Computed values

vdW-DF3-opt2 predicts that Mg2Zn3S3Se2 [R3m, no. 160] has a heat of formation of -1.01 eV per atom.
r2SCAN gives Ir (iridium) [I4/mmm, no. 139] a DOS within ~0.2 eV of E_F of 1.079 states/eV per atom and an average Fermi velocity of 7.209 10⁵ m/s.
HSE06 predicts that BaSi2 [P6/mmm] (-1% uniaxial strain along [11-20]) (remark: without LO-TO splitting) has a top zone-centre optical mode of 449 cm-1. When BaSi2 (orthorhombic, Pnma) is measured, the highest zone-centre phonon is 486 cm⁻¹ (film, Raman microscopy).
SevenNet-0 (machine-learned potential) gives MgIrZn2 [P4/mmm, no. 123] (remark: without LO-TO splitting) a top zone-centre optical mode of 265 cm-1.
MS1 predicts that Zr6CdAg [Pm-3, no. 200] has a DOS within ~0.2 eV of E_F of 1.094 states/eV per atom.
PBEsol gives CsBaP [P4/nmm, no. 129] a K_0 of 16 GPa.
r2SCAN gives SrGeTa2O8 [C2/m, no. 12] (at the lattice parameters of SrGeV2O8) (remark: without LO-TO splitting) a top zone-centre optical mode of 941 cm-1.
PBEsol predicts that CdInPTe [R3m, no. 160] (remark: without LO-TO splitting) has a top zone-centre optical mode of 288 cm-1.
HSE06 predicts that Rb2Ag2SeTe [P-6m2, no. 187] has a calculated smallest direct gap of 0.711 eV.
AM05 predicts that SrLi2GeS2Se2 [C2] has an atomic volume of 22.8 Å³/atom.
PBEsol predicts that InAlSTe [Pm, no. 6] has a K_0 of 28 GPa.
PBEsol gives TlSbF6 (thallium hexafluoroantimonate) [C2/m, no. 12] a frequency of the lowest Γ-point optical mode (negative values denote imaginary frequencies) of 21.64 cm-1, a mean high-frequency relative permittivity of 2.274 and a static refractive index n(0) averaged over directions of 1.508.
r2SCAN predicts that Na2ZrF6 (sodium hexafluorozirconate) [P-62m, no. 189] has a heat of formation of -3.63 eV per atom.
r2SCAN+SOC predicts that K3Ag3Sb2 [R-3m, no. 166] has an atomic volume of 31.1 Å³/atom.
PBEsol predicts that BiSb3Ge2O10 [P1, no. 1] has a mean high-frequency relative permittivity of 5.185 and a static refractive index n(0) averaged over directions of 2.277.
GW (G0W0@HSE06) gives AgCu2PS4 [Pmn21] (+0.8% uniaxial strain along [010]) a calculated VBM–CBM gap of 2.45 eV.
r2SCANh gives Na3SbS2Se2 [Fmm2, no. 42] a calculated smallest direct gap of 2.566 eV.
PBEsol gives Al5As2Sb3 [Imm2, no. 44] (remark: without LO-TO splitting) a top zone-centre optical mode of 343 cm-1.
r2SCAN+D3(BJ) predicts that XeBr2 (xenon dibromide) [I4/mmm, no. 139] has a calculated smallest direct gap of 2.341 eV.
r2SCAN predicts that AgCu2Sn [Ama2, no. 40] has a cell parameter a of 4.386 Å, a b of 10.04 Å, a c of 5.740 Å, a density of 9.297 g/cm³ and an average nearest-neighbor distance ⟨d_NN⟩ of 2.665 Å.
r2SCAN gives C54 titanium disilicide (-1.2% uniaxial strain parallel to [100]) a DOS within ~0.2 eV of E_F of 0.346 states/eV per atom, a strain energy of 1.989 meV/atom and a uniaxial stress σ (positive in tension) of -4.030 GPa.
GW (G0W0@HSE06) gives Rb2SBr4I2 [C2/m, no. 12] a calculated VBM–CBM gap of 2.37 eV.
HSE06 predicts that Hg2Mg3S2Te3 [Imm2, no. 44] has a calculated smallest direct gap of 1.107 eV and a harmonic mean of the directional hole effective masses of 0.343 m0.
HSE06 predicts that K2CdBr2Cl2 [C2/m, no. 12] has a density of 3.183 g/cm³, an average nearest-neighbor distance ⟨d_NN⟩ of 2.841 Å, a cell parameter a of 14.69 Å, a b of 4.184 Å, a c of 8.302 Å and a conventional unit cell angle β of 120.5 degrees.
r2SCAN gives Ti4PAsBi2 [P2/m, no. 10] a density of 7.559 g/cm³, an average nearest-neighbor distance ⟨d_NN⟩ of 2.564 Å, a cell parameter a of 6.498 Å, a b of 3.708 Å, a c of 6.867 Å and a conventional unit cell angle β of 108.3 degrees.
MACE-MPA-0 (machine-learned potential) predicts that NaYOsH6 [F-43m, no. 216] (under 12 GPa pressure) has an atomic volume of 8.7 Å³/atom.
r2SCAN gives SrLaPTe [R3m, no. 160] a cell parameter a of 4.470 Å, a c of 22.50 Å, a density of 4.927 g/cm³, an average nearest-neighbor distance ⟨d_NN⟩ of 3.106 Å and an average distance between Te and its 6 nearest neighbours of 3.328 Å.
HSEsol gives SrCaSe4 [P2/c] (remark: without LO-TO splitting) a top zone-centre optical mode of 262 cm-1.
PBEsol+SOC predicts that CeAgGe [P6_3mc, no. 186] has a calculated VBM–CBM gap of 0.00 eV.
PBEsol predicts that Mg3InN [Pm-3m, no. 221] (remark: without LO-TO splitting) has a top zone-centre optical mode of 432 cm-1.
r2SCAN+D3(BJ) predicts that HfSnS4 [P3m1, no. 156] (ε_biax = +1.5% in the (0001) plane) has a cell parameter a of 3.694 Å, a c of 11.78 Å, a density of 5.074 g/cm³, an average nearest-neighbor distance ⟨d_NN⟩ of 2.564 Å, a shortest center-to-vertex distance in the S coordination polyhedron of 2.550 Å and a largest S–ligand distance in the first coordination shell of 2.579 Å.
PBEsol predicts that ScZrRu2 [Fm-3m] has a DOS within ~0.2 eV of E_F of 0.413 states/eV per atom, an average Fermi velocity of 6.781 10⁵ m/s, a shear modulus (VRH average) of 82.67 GPa, a VRH Young's modulus of 215.5 GPa, a C11 of 334.8 GPa and a C12 of 106.7 GPa.